## BaSrScAlTe5 (space group Cmc21)
r2SCAN meta-GGA results
volume: 33.8 Å³ per atom

## LiCrVF6 (space group No. 146)
DFT (PBE) results
volume: 12.0 Å³ per atom

## LuFeCo (space group No. 74)
DFT (PBE) results
energy of formation: -0.24 eV per atom

## Ru4SnSi3 (space group No. 146), without spin polarization
r2SCAN meta-GGA results
density: 8.92 g/cm³
cohesive energy: 5.72 eV/atom

## K13Fe4O17 (space group I-4)
r²SCAN+U results
energy of formation: -1.47 eV per atom

## CsReF6 (space group P-1)
r²SCAN+rVV10 results
volume: 16.9 Å³ per atom
experimental value: CsReF6 (R-3): volume = 18.11 Å³/atom (diffraction)

## 1T-LiTiS2 (space group P-3m1)
HSE06 hybrid DFT results
calculated least direct gap: 1.55 eV

## Pa3UN6 (space group R3)
DFT (PBE) results
net moment: 0.30 μB per atom

## EuCdSi (space group No. 189)
r2SCAN meta-GGA results
largest atomic moment: 6.78 μB
magnetisation: 1.16 T
size of the spin polarisation at Fermi level: 67 %
lead of parallel spins over the best other order: 6 meV per magnetic atom

## (C2H8N)2(Br2)Br2 (space group No. 55)
r²SCAN+D4 results
density: 2.01 g/cm³
energy above competing phases: 92 meV/atom

## NbMo2Te5I (space group No. 160), gap: HSE06, wavelength: 589, thickness: 500
r²SCAN+rVV10 with independent particles and HSE06's gap, at long wavelengths results
long-wave refractive index by independent particles: 3.84
long-wave birefringence by independent particles: 0.801

## TaWNi3Ir3 (space group P-6m2)
r2SCAN meta-GGA results
energy of formation: -0.36 eV per atom

## thorium germanate (space group No. 88)
DD-r²SCANH with spin-orbit coupling results
calculated band gap: 7.24 eV

## Cs3Co2O5 (space group No. 19)
r²SCAN+U results
largest atomic moment: 2.88 μB
magnetisation: 0.06 T
lead of parallel spins over the best other order: -228 meV per magnetic atom

## BaMo2O4 (space group No. 63)
r²SCAN+U results
net moment: 0.00 μB per atom

## Hf2CuAuIn2 (space group No. 115)
r2SCAN meta-GGA results
density: 11.23 g/cm³
energy above competing phases: 28 meV/atom
cohesive energy: 4.50 eV/atom
states at Fermi level: 0.064 per eV per atom

## LaNi2AsN (space group No. 63)
PBEsol+DMFT at 600 K with a fixed double counting results
magnetic ions' share of the states at the poorer edge of the gap by DMFT, taken as 0 if there is no gap or a wide band sets it: 0.0 %

## Na4HgAs2 (space group Immm)
DD-RSH-CAM with spin-orbit coupling results
calculated excess of the least direct gap over the band gap by DD-RSH-CAM: 0.37 eV

## CrVBO7 (space group No. 1), without spin polarization
r²SCAN+U results
density: 2.68 g/cm³

## Zr2N (space group No. 164)
r2SCAN meta-GGA results
volume: 16.4 Å³ per atom

## BiAsO3 (space group No. 11)
DFT (PBE) results
density: 7.13 g/cm³
energy above competing phases: 41 meV/atom
cohesive energy: 4.17 eV/atom

## rubidium hexachlorotechnetate(IV) (space group No. 225)
r²SCAN+rVV10 results
density: 3.33 g/cm³
energy above competing phases: -161 meV/atom
cohesive energy: 3.55 eV/atom

## Cu2Cr4Te3Se3 (space group No. 157)
r²SCAN+rVV10 results
volume: 20.0 Å³ per atom

## lead(II) selenide (space group No. 63)
r2SCAN meta-GGA results
electronic permittivity by r2SCAN: 15.17
experimental value: PbSe (Fm-3m): electronic permittivity = 22.9